Calculated properties

Rb2KTaSe4 (C2/c, monoclinic) was studied in r²SCAN, where its volume equals 38.2 Å³/atom. NaCu2VSe4 (P1, triclinic) (start: r²SCAN) was studied in GW (G₀W₀@r2SCAN), where its calculated bandgap energy equals 1.56 eV. Ag3W4O13 (I4/mmm, tetragonal) was studied in r²SCAN, where its volume equals 12.4 Å³/atom. Within PBE, L12 ZrRh3 (Pm-3m) is found to have a volume of 15.5 Å³/atom. In experiments on it, the volume is 15.06 Å³/atom (diffraction).